Task: estimate the r2SCANh result for CrCl2 (Pnnm).
Answer: calculated direct band gap 2.88 eV

Task: estimate the r²SCAN result for SmCrO3 (Pnma) (remark: 4f levels left out).
Answer: calculated direct band gap 2.55 eV

Q: What does HSE06+D3 give for YbPO4 (I41/amd)?
A: The calculated direct band gap is 4.81 eV.

Q: What does CAM-B3LYP give for marcasite FeTe2 (Pnnm) (on the r2SCAN structure)?
A: The calculated direct band gap is 4.03 eV.

Q: What does PBE0 give for ferroelectric LiNbO3?
A: The calculated direct band gap is 5.95 eV.
In the lab, it shows a smallest direct gap of 4.3 eV (single crystal, 298 K, direct transition).

Q: What does AM05 give for orthorhombic Ag2CrO4?
A: The calculated direct band gap is 1.30 eV.

Q: What does rVV10 give for defect chalcopyrite HgGa2Se4?
A: The calculated direct band gap is 0.63 eV.
Measurements on it find a smallest direct gap of 1.95 eV (thiogallate, 300 K, optical).

Task: estimate the r2SCAN0 result for thenardite-type Cd2SiO4.
Answer: calculated direct band gap 4.51 eV

Q: What does HSE give for K3Ta2AsSe11 (Cc)?
A: The calculated direct band gap is 2.10 eV.

Q: What does PBE0 give for K3SmAs2S8 (C2/c) (on the r2SCAN+rVV10 structure) (remark: 4f levels left out)?
A: The calculated direct band gap is 3.62 eV.
Measurements on it find a band gap of 2.2 eV (UV/vis/NIR spectroscopy).

Task: estimate the r2SCANh result for Gd(NO3)(OH)2 (P21) (on the r2SCAN+rVV10 structure).
Answer: calculated direct band gap 5.17 eV

Q: What does r2SCAN+D3 give for Bi2Ge3O9 (P63/m)?
A: The calculated direct band gap is 3.70 eV.